{"formula": "BaYb2CuO5", "sg": "Pnma", "xc": "HSE06+D3", "V/N [Å³ per atom]": 12.8, "lab value": "volume 13.28 Å³/atom (diffraction)"}